Simulation summary

At the r2SCAN level, Ba2MnCoO6 [P-3m1] shows a formation energy per atom of -2.33 eV per atom.

According to r2SCAN+rVV10, TaGe2 [P6222] has a DOS within ~0.4 eV of E_F of 0.305 states/eV per atom.

According to PBEsol, substitutional Fe on the Sn site (site 2 of 2) in SnC [P63mc] (sublattice concentration 1/16) (remark: doubtful: the moment doesn't fit the electron count, so bands are partly filled on this k-mesh) has a net spin magnetization integrated over the cell of 2.114 Bohr magnetons and a maximum local spin moment of 1.709 Bohr magnetons.

At the LDA level, an ultrathin sheet of ZrSnS4 [P2/m] (layer number N = 1) shows an ionization potential of 6.72 eV.

According to r2SCAN+D3(BJ), AgO4I [I-42m] (remark: doubtful) has a unit-cell parameter c of 6.882 angstrom.

According to PBE, K2Pb2Si2O7 [P-3] (remark: without LO-TO splitting) has a maximum zone-center phonon frequency (no LO-TO splitting) of 958 cm^-1.

At the r2SCAN level, the (11-20) surface of Ru4Co3 [R-3m] (t_film = 5.2 Å) shows a DOS within ~0.2 eV of E_F of 1.128 states/eV per atom, a spin polarization around the Fermi energy of -5.42 % and a maximum local spin moment of 1.950 Bohr magnetons.

According to r2SCAN, Br substituting for Se in MoSeTe [P-6m2] (1 in 8) has a maximum local spin moment of 0.465 Bohr magnetons.

At the WC level, the (001) surface of B1 PbS (t_film = 8.9 Å) (remark: doubtful: it includes the strain energy of another functional's geometry) shows an E_surf of 0.37 J m-2.

At the PBEsol level, the (11-20) surface of wurtzite GaSb [P63mc] (4.3 Å film) shows an average nearest-neighbor distance ⟨d_NN⟩ of 2.596 angstrom, a slab thickness d between the centres of the outermost atoms of 2.705 angstrom and a shortest interatomic distance d_min of 2.596 angstrom.

At the r2SCAN level, the (001) surface of CoFe [P2/c] (3.4 Å film) shows a work function of 4.22 eV.

At the PBE level, the (111) surface of Mo [Im-3m] (t_film = 4.6 Å) shows a work function of 3.88 eV. When the (111) surface of Mo (Im-3m) is measured, the work function is 4.42 eV (single crystal, (111) face, thermionic emission).

At the PBE+D3 level, a neutral Al vacancy (site 1 of 4) in Al4Te2SeS [P3m1] (simulation box of 32 atoms) shows a computed maximum bandgap in the neighbourhood of the Fermi energy of 0.673 eV and a computed energy gap between occupied and unoccupied states of 0.000 eV.

At the PBEsol level, a neutral S vacancy in pyrite-type NiS2 (simulation box of 24 atoms) shows a DOS within ~0.4 eV of E_F of 0.697 states/eV per atom, a spin polarization around the Fermi energy of -2.88 %, a net spin magnetization integrated over the cell of 0.598 Bohr magnetons and a maximum local spin moment of 0.403 Bohr magnetons.

At the PBE level, the (010) surface of MgZn2O3 [Imm2] (t_film = 9.7 Å) shows a conduction band minimum below the vacuum level of 4.48 eV.

According to PBE+rVV10L, the (001) surface of Ti2Ag [I4/mmm] (t_film = 11.8 Å) has a work function of 4.16 eV.

At the PBE level, the (11-20) surface of Sn2SeTe [R-3m] (t_film = 4.4 Å) shows an E_surf of 0.14 J m-2.

At the GFN1-xTB (tight binding) level, WZrS3Se [P3m1] (remark: doubtful: it relaxed to a cell whose proportions differ from the given one's by over 8%) shows a DOS within ~0.4 eV of E_F of 0.363 states/eV per atom.

According to PET-OMAD-S (machine-learned potential), the (11-20) surface of Ga2Al2Sb3As [R3m] (t_film = 10.8 Å) has an E_surf of 0.55 J m-2.

According to PBE, substitutional Zn on the Al site in 2H delafossite AuAlO2 (sublattice concentration 1/8) has a substitutional energy of 4.46 eV.

According to PBE, WMoGeSi3 [Amm2] (remark: without LO-TO splitting) has a maximum zone-center phonon frequency (no LO-TO splitting) of 403 cm^-1.

At the HSE06@PBE level, Bi3SbTe6 [Pm] shows a computed VBM–CBM gap of 0.46 eV.

At the r2SCAN+rVV10 level, the (11-20) surface of Al3As2Sb [P3m1] (6.2 Å film) shows an ionization potential of 5.37 eV.

According to PW91, an ultrathin sheet of BiScInSbTe6 (remark: doubtful: it includes the strain energy of another functional's geometry) has a formation energy per atom of -0.44 eV per atom.

At the r2SCAN level, a neutral Lu vacancy in LuAu2In [Fm-3m] (simulation box of 32 atoms) shows a mean radial displacement of the defect's first coordination shell (positive outward) of -0.372 angstrom and a maximum host-atom displacement of 0.372 angstrom.

According to PBE, SnPb2Ge8Si3 [Cm] (remark: doubtful) has a DOS within ~0.4 eV of E_F of 0.116 states/eV per atom.

At the PBEsol+D3 level, wurtzite MgSe [P63mc] (remark: doubtful: it includes the strain energy of another functional's geometry) shows a formation energy per atom of -1.22 eV per atom. In experiments on MgSe (NaCl type (B1), Fm-3m), the formation enthalpy is -272 kJ/mol, or -1.41 eV/atom (298 K).

At the PBE level, substitutional Ta on the Nb site in WNbSi4 [C2/m] (sublattice concentration 1/6) shows a substitutional energy of 0.20 eV.

According to MACE-MPA-0 (machine-learned potential), a neutral Ir vacancy in IrO2 [P42/mnm] (O-rich limit, 24-atom supercell) has a formation enthalpy of -0.01 eV.

According to PBE, TiGeSi [F222] has a lattice parameter a of 4.933 angstrom, a b-axis length of 8.466 angstrom and a unit-cell parameter c of 8.704 angstrom.

At the PBE level, NaLiNb2O6 [R3] shows a V/N of 11.8 Å³/atom.

At the PBEsol level, As substituting for Se in Sn3SeTe2 [P-3m1] (1 in 4) shows a substitutional energy of 0.81 eV.